Simulation summary

[PBE+U] lutetium vanadium cobalt oxide LuV4Co3O12 in C2/m: maximum local spin moment = 2.690 μB
[DFT-LDA] Ge7Si5 in Cm (remark: doubtful): effective mass of electrons = 0.26 mₑ
[HSE06@PBE] beta-NaS in P63/mmc: calculated direct gap E_g,dir = 2.304 eV
[DFT (PBEsol)] Fe-Co-Ni compound Fe9Co5Ni2 in P4/mmm: enthalpy of formation = 0.0 eV/atom
[DFT (r2SCAN)] hafnium tin oxide Hf3SnO8 in C222: volume per atom = 14 Å³/atom
[PBE+D3(BJ)] cadmium tin zinc oxide CdSnZn2O4 in Imm2, at a pressure of 2.5 GPa: longest center-to-vertex distance in the O coordination polyhedron = 2.261 Å, relative change in volume ΔV/V_0 = -7.325 %
[PBE+D3(BJ)] Ga6Al2TeSe7 in P3m1, -0.5% (10-10) biaxial strain (remark: doubtful): effective mass of electrons = 0.37 mₑ
[PET-OMat-S (machine-learned potential)] In2S3 in R-3c (remark: without LO-TO splitting): highest optical phonon frequency at Γ = 317 cm^-1; vs expt.: In2S3 (tetragonal defect spinel, I41/amd): highest zone-centre phonon 367 cm⁻¹ (Raman scattering)
[DFT (PBEsol)] W6AlSiC4 in P-6m2, under uniaxial strain of +2% in the [1-100] direction, other dimensions fixed: mean distance to the closest neighbouring atom = 2.227 Å, shortest W–X distance (X in the first shell) = 2.094 Å, longest center-to-vertex distance in the W coordination polyhedron = 2.219 Å
[DFT (PBE)] Cd-Pt-Zn compound Cd2PtZn in P4/mmm, -1.2% (001) biaxial strain: electronic density of states near the Fermi level (within about 0.2 eV) = 0.341 states/eV per atom, mean Fermi velocity ⟨v_F⟩ = 9.748 10⁵ m/s
[DFT (PBEsol)] indium scandium nitride InScN2 in R3m: B_0 = 142 GPa
[AM05] sodium lithium antimonide NaLi5Sb2 in P3m1 (remark: doubtful: it includes the strain energy of another functional's geometry): enthalpy of formation = -0.6 eV/atom
[DFT (PBE)] La2ScAlO6 in P-6m2: enthalpy of formation = -3.3 eV/atom
[MS2] fcc copper: volume per atom = 11 Å³/atom; vs expt.: volume 11.49 Å³/atom (180 K, diffraction)
[PET-OMat-S (machine-learned potential)] Ni-Ag-Sn compound Ni3Ag3Sn2 in Pm, +3.6% (001) biaxial strain: volume per atom = 17 Å³/atom
[rigid-ion Morse (force field)] zinc aluminate spinel, -1.6% [001] uniaxial strain: volume per atom = 9 Å³/atom; vs expt.: unstrained ZnAl2O4 (Fd-3m): volume 9.46 Å³/atom (diffraction)
[AM05] Li6PAs in P-6m2, +3% (10-10) biaxial strain: volume per atom = 16 Å³/atom
[DFT (PBEsol)] Sb2GeO5 in Cmc21: a-axis lattice constant = 16.07 Å, unit-cell edge length b = 5.224 Å, length of lattice vector c = 5.365 Å, ρ_calc = 5.844 g/cm3, mean distance to the closest neighbouring atom = 1.892 Å, shortest O–X distance (X in the first shell) = 1.767 Å
[TPSS] ScGe2TaO6 in Amm2: effective mass of electrons = 0.54 mₑ
[DFT (PBE)] magnesium zinc oxide Mg3Zn2O5 in I4/mmm, at a pressure of 10 GPa: a-axis lattice constant = 2.973 Å, length of lattice vector c = 21.03 Å, ρ_calc = 5.069 g/cm3, mean distance to the closest neighbouring atom = 2.085 Å, shortest Zn–X distance (X in the first shell) = 2.102 Å, longest center-to-vertex distance in the Zn coordination polyhedron = 2.138 Å
[DFT (PBEsol)] lithium scandium sulfide LiScS2 in R-3m, -3% (0001) biaxial strain, out-of-plane dimension fixed: mean distance to the closest neighbouring atom = 2.528 Å, shortest Li–X distance (X in the first shell) = 2.543 Å, longest center-to-vertex distance in the Li coordination polyhedron = 2.543 Å
[SCAN] SnSiO4 in Cmmm, +2% (001) biaxial strain, out-of-plane dimension fixed: calculated direct gap E_g,dir = 2.363 eV
[DFT (r2SCAN)] silver copper iodide Ag3CuI4 in R-3m: calculated direct gap E_g,dir = 0.714 eV
[DFT (PBE)] calcium manganese silicide CaMnSi in P4/nmm: a-axis lattice constant = 3.941 Å, length of lattice vector c = 7.744 Å, ρ_calc = 3.400 g/cm3, mean distance to the closest neighbouring atom = 2.602 Å, shortest Mn–X distance (X in the first shell) = 2.395 Å, longest center-to-vertex distance in the Mn coordination polyhedron = 2.395 Å; vs expt.: a = 4.181, c = 7.143 Å (diffraction)